First-principles data

* NiAs-type palladium monotelluride: r2SCAN+rVV10 volume 22 Å^3/atom; vs experiment: volume 21.17 Å³/atom (diffraction)
* SiCl4 (I-42m): LDA (remark: without LO-TO splitting) highest phonon wavenumber at q = 0 (without LO–TO splitting) 592 cm-1
* zinc-blende ZnTe, -1% biaxial strain in the (001) plane: r2SCAN density 5.662 g cm⁻³, mean distance to the closest neighbouring atom 2.639 Å, shortest center-to-vertex distance in the Zn coordination polyhedron 2.639 Å, maximum first-shell bond length around zinc 2.639 Å, strain along the (001) plane normal 1.076 %; vs experiment: unstrained ZnTe (sphalerite type, F-43m): density 5.641 g/cm³ (298 K, X-ray diffraction)
* ordered Sn0.5Si0.5O2 (Cmmm, orthorhombic), +1% uniaxial strain along [001]: PBEsol volume 10 Å^3/atom